With HSE06 hybrid DFT, we obtain for orthorhombic calcium hafnium oxide a volume of 12.7 Å³/atom.
With r2SCAN meta-GGA, we obtain for RbAlH2 (Pnma) a volume of 21.3 Å³/atom.
With r2SCAN+rVV10, we obtain for tetragonal NaLuO₂ (I4₁/amd) a volume of 12.5 Å³/atom.
With r2SCAN+U+rVV10, we obtain for CaTi2O4 (Cmcm) a volume of 11.0 Å³/atom. As measured, it has a volume of 10.87 Å³/atom (diffraction).
With r2SCAN+rVV10, we obtain for rhombohedral PbBi₂Se₄ (R-3m) a volume of 29.1 Å³/atom.
Calculations on Na2LiAlF6 (Fm-3m) with r2SCAN0 yield a volume of 10.3 Å³/atom. In experiments on Na2LiAlF6 (P21/c), the volume is 10.63 Å³/atom (293 K, diffraction).
Calculations on hexagonal Re₂B₃ (P6₃/mmc) with r2SCAN meta-GGA yield a volume of 9.7 Å³/atom.
With r2SCAN meta-GGA, we obtain for ThPb (Cmcm) a volume of 32.0 Å³/atom. As measured, ThPb (I41/amd) has a volume of 29.15 Å³/atom (diffraction).
With r2SCAN meta-GGA, we obtain for orthorhombic FeRuIr (Amm2) a volume of 13.3 Å³/atom.
With r2SCAN0, we obtain for BeThF6 (Fm-3m) a volume of 15.6 Å³/atom.
Calculations on triclinic RbCrTi₃O₈ (P1) with r2SCAN+rVV10 yield a volume of 13.9 Å³/atom.
Calculations on Rb3NiO2(CO3) (P-1) with r2SCAN+U yield a volume of 18.7 Å³/atom.
With DFT (PBE), we obtain for vacancy-ordered double perovskite cesium hexabromotitanate a volume of 37.8 Å³/atom.
Calculations on orthorhombic barium aluminum sulfide (Fdd2) with r2SCAN meta-GGA yield a volume of 25.6 Å³/atom.
Calculations on BeSiN2 (Pca21) with HSE06 hybrid DFT yield a volume of 8.3 Å³/atom. Measurements on BeSiN2 (Pna21) find a volume of 8.36 Å³/atom (diffraction).
With r2SCAN+rVV10, we obtain for rhombohedral GdPtCuZn₃ (R3m) a volume of 15.2 Å³/atom.
With r2SCAN meta-GGA, we obtain for orthorhombic Sr₂MnPdSi (Cmcm) a volume of 25.1 Å³/atom.
Calculations on tetragonal NbRh (P4/mmm) with DFT (PBE) yield a volume of 15.9 Å³/atom. As measured, it has a volume of 15.38 Å³/atom (diffraction).
Calculations on B32 sodium thallide with DFT (PBE) yield a volume of 28.3 Å³/atom. Measurements on it find a volume of 26.19 Å³/atom (diffraction).
Calculations on monoclinic CuZnBS₃ (Cc) with r2SCAN meta-GGA yield a volume of 15.8 Å³/atom.
Calculations on hexagonal rubidium bromide (P6₃/mmc) with r2SCAN+rVV10 yield a volume of 40.1 Å³/atom. As measured, RbBr (Fm-3m) has a volume of 40.65 Å³/atom (diffraction).
Calculations on orthorhombic CsCoF₄ (Pmma) with r2SCAN+U yield a volume of 16.2 Å³/atom. In experiments on CsCoF4 (I-4c2), the volume is 16.69 Å³/atom (diffraction).
Calculations on triclinic K₉Rh₂O₉ (P1) with r2SCAN meta-GGA yield a volume of 18.8 Å³/atom.
Calculations on orthorhombic Rb₂MnCl₅ (Cmcm) with r2SCAN+U+rVV10 yield a volume of 28.5 Å³/atom.
Calculations on cubic Lu₃AlN (Pm-3m) with r2SCAN meta-GGA yield a volume of 19.6 Å³/atom.
With r2SCAN meta-GGA, we obtain for rhombohedral Co₃MnS₈ (R-3) a volume of 15.2 Å³/atom.
With r2SCAN+U+rVV10, we obtain for K3Fe2Cl9 (C2) a volume of 24.4 Å³/atom.
With r2SCAN meta-GGA, we obtain for trigonal AgAu₂In₂ (P-3m1) a volume of 21.2 Å³/atom.
Calculations on Tl3WO3F3 (Cm) with r2SCAN+rVV10 yield a volume of 17.9 Å³/atom.
With HSE06 hybrid DFT, we obtain for K2NiF4 (I4/mmm) a volume of 15.2 Å³/atom. When K2NiF4 (I4/mmm) is measured, the volume is 15.06 Å³/atom (diffraction).
Calculations on orthorhombic manganese(II) chromate (Cmcm) with r2SCAN+rVV10 yield a volume of 11.8 Å³/atom. Measurements on it find a volume of 12.84 Å³/atom (298 K, diffraction).
With r2SCAN meta-GGA, we obtain for SrLa2Zn3Sn3 (P63/mcm) a volume of 26.9 Å³/atom.